First-principles data

Calculations on Ge5Sn3 (Pm) (+0.5% biaxial strain in the (001) plane) with r2SCAN meta-GGA yield an average volume per atom of 27.7 Å^3/atom. With DFT (PBE), we obtain for CNZr3 (R3c) an average volume per atom of 15.0 Å^3/atom. With EAM (force field), we obtain for B2 NiTi (Pm-3m) an average volume per atom of 14.2 Å^3/atom. When NiTi (P21/m) is measured, the volume is 13.73 Å³/atom (diffraction). With DFT (PBEsol), we obtain for CsCl-type CuTi an average volume per atom of 14.0 Å^3/atom. Experiment gives CuTi (P4/mmm) a volume of 14.08 Å³/atom (diffraction). With r2SCAN meta-GGA, we obtain for CdS3SeZn3 (P3m1) an average volume per atom of 21.8 Å^3/atom. With PET-OMat-S (machine-learned potential), we obtain for GeSi (P-6m2) (-1.5% biaxial strain in the (10-10) plane) an average volume per atom of 21.5 Å^3/atom. Calculations on InGaSb2 (P3m1) with PET-OMAD-S (machine-learned potential) yield an average volume per atom of 31.5 Å^3/atom. Calculations on SnTe4Ti (P3m1) (at 1.5 GPa) with PBE+D3(BJ) yield an average volume per atom of 27.2 Å^3/atom.